Simulation summary

1. Nb$_4$Si$_2$BC [P312]: MACE-MPA-0 (machine-learned potential) formation energy -0.58 eV per atom
2. Al2B6N5P3 [P3m1], +1% uniaxial strain along [1-100]: SevenNet-0 (machine-learned potential) energy relative to the unstrained structure 0.103 meV atom⁻¹, σ$_{uniaxial}$ (tensile > 0) 0.214 GPa
3. Ir$_2$AgZn$_5$ [I4/mmm], +1% [100] uniaxial strain: PBEsol D(E) averaged from about 0.2 eV below to about 0.2 eV above E$_F$ 0.397 states/eV per atom, energy relative to the unstrained structure 0.814 meV atom⁻¹, σ$_{uniaxial}$ (tensile > 0) 1.725 GPa
4. Au$_4$CuAg$_4$ [I$\bar{4}$2m], lattice parameters set to Au$_4$CuIn$_4$ values: PBEsol mean nearest-neighbour distance 2.606 Å, average Ag-site bond length (7 nearest neighbors) 2.932 Å
5. lacunar spinel Ti$_4$GaS$_8$: r²SCAN formation energy -1.48 eV per atom
6. Co$_2$Ag$_3$Al$_2$ [C2/m], (001) plane strained biaxially by -2.4%: EAM (force field) average volume per atom 15.0 Å³ per atom
7. Pb$_4$MgS$_3$Se$_2$ [I4mm]: HSE06 (remark: doubtful: the cell's symmetry or starting geometry may have kept it from a lower structure) calculated VBM–CBM gap 1.19 eV
8. V$_6$RuCo [Pm$\bar{3}$]: r²SCAN average volume per atom 12.9 Å³ per atom
9. YbI$_2$ (ytterbium(II) iodide) [Pnnm], shear strain of +3.6% between the [001] and [100] directions: r²SCANh (remark: 4f levels left out) calculated VBM–CBM gap 4.71 eV
10. Ta$_2$B (ditantalum boride) [I4/mcm], -1.5% [100] uniaxial strain: PBEsol average volume per atom 13.3 Å³ per atom; vs experiment: unstrained Ta2B (I4/mcm): volume = 13.56 Å³/atom (diffraction)
11. CsCl-type CoFe, (110) plane strained biaxially by +4.5%: PET-OMat-S (machine-learned potential) average volume per atom 12.1 Å³ per atom; vs experiment: unstrained CoFe (Pm-3m): volume = 11.66 Å³/atom (diffraction)
12. HfNb$_4$CN$_4$ [R3m]: PBEsol average volume per atom 10.8 Å³ per atom
13. Ir$_2$AgRh$_3$Ni$_2$Al$_8$ [Amm2]: r²SCAN+rVV10 (remark: doubtful: it includes the strain energy of another functional's geometry) formation energy -0.83 eV per atom
14. YRuIr [Imma]: PET-MAD-S 1.6 (machine-learned potential) formation energy -0.60 eV per atom
15. TaNbMn2Ni4 [P4/mmm], -0.5% uniaxial strain along [001]: MACE-MPA-0 (machine-learned potential) average volume per atom 12.9 Å³ per atom
16. 15R-zinc sulfide, shear strain of +0.75% between the [1$\bar{1}$00] and [11$\bar{2}$0] directions: HSE06 calculated VBM–CBM gap 3.43 eV; vs experiment: unstrained ZnS (phase not stated): band gap = 3.6 eV (300 K)
17. Cu$_5$Al$_3$ [P3m1]: r²SCAN average volume per atom 13.0 Å³ per atom
18. In2GeTe [I-42d]: PET-OMat-S (machine-learned potential) (remark: without LO-TO splitting) highest optical phonon frequency at Γ 225 1/cm
19. Cu$_3$Sn [P6$_3$/mmc], (11$\bar{2}$0) plane strained biaxially by +1.2%: r²SCAN (remark: doubtful) D(E) averaged from about 0.2 eV below to about 0.2 eV above E$_F$ 0.277 states/eV per atom
20. HfSn$_2$Te$_6$ [C2/m]: r²SCAN+D3(BJ) a-axis lattice constant 15.12 Å, lattice parameter b 3.993 Å, lattice constant c 9.908 Å, crystallographic density D$_x$ 6.751 g cm⁻³, mean nearest-neighbour distance 2.899 Å, angle between the a and c axes of the conventional cell 103.7 deg
21. Cu$_4$Rh$_2$NiAl$_7$ [C2/m]: r²SCAN+rVV10 (remark: doubtful: it includes the strain energy of another functional's geometry) formation energy -0.56 eV per atom
22. CO$_2$ (carbon dioxide) [Pbcn], at p = 1.5 GPa: HSE06+D3 effective mass of electrons 0.71 m_e
23. ScHfTi$_2$N$_4$ [P2/m]: PBEsol D(E) averaged from about 0.2 eV below to about 0.2 eV above E$_F$ 0.362 states/eV per atom
24. Bi4SSe5 [C2/m]: PBEsol average volume per atom 29.4 Å³ per atom
25. HfCo$_2$P$_2$ [I4/mmm]: r²SCAN average volume per atom 12.6 Å³ per atom
26. La$_3$TiAl$_2$O$_9$ [P$\bar{3}$m1], at p = 6 GPa: r²SCAN average volume per atom 11.0 Å³ per atom
27. NaCrSe$_2$ [P$\bar{3}$m1], at p = 4.5 GPa: HSE06 largest atomic spin magnetic moment 3.102 μ_B; vs experiment: NaCrSe2 (R-3m) at ambient pressure: ordered moment = 2.36 μB (for Cr, powder neutron diffraction)
28. La$_2$Cu$_2$PbSn [P$\bar{6}$m2], (0001) plane strained biaxially by -0.8%: PBEsol average volume per atom 24.3 Å³ per atom
29. Co$_4$Ga [I4/m], (001) plane strained biaxially by -1.2%: PBEsol+DMFT maximum dynamically screened moment of a d shell in the paramagnetic state 0.559 μ_B, maximum equal-time d-shell moment 1.525 μ_B, quasiparticle mass enhancement 1.936
30. MoFe$_2$B$_4$ [Immm], (001) plane strained biaxially by +2%: r²SCAN (remark: doubtful) lattice constant c 12.55 Å, strain perpendicular to the (001) plane -0.872 %; vs experiment: MoFe2B4 (Immm): a = 2.987, b = 3.097, c = 12.75 Å (single crystal, 293 K, single-crystal X-ray diffraction, on the paper's own axes)
31. L12 FePt3 [Pm-3m], +0.8% uniaxial strain along [111]: r²SCAN (remark: not the ground state) total magnetic moment per atom 1.18 Bohr magnetons per atom; vs experiment: unstrained Fe0.25Pt0.75 (alloy, Fm-3m): saturation moment per atom = 0.94 μB (4.2 K, magnetization)
32. Ga$_4$In$_3$P$_5$As$_2$ [R3m], (0001) plane strained biaxially by -1.5%: HSE06 calculated minimum direct energy gap 1.047 eV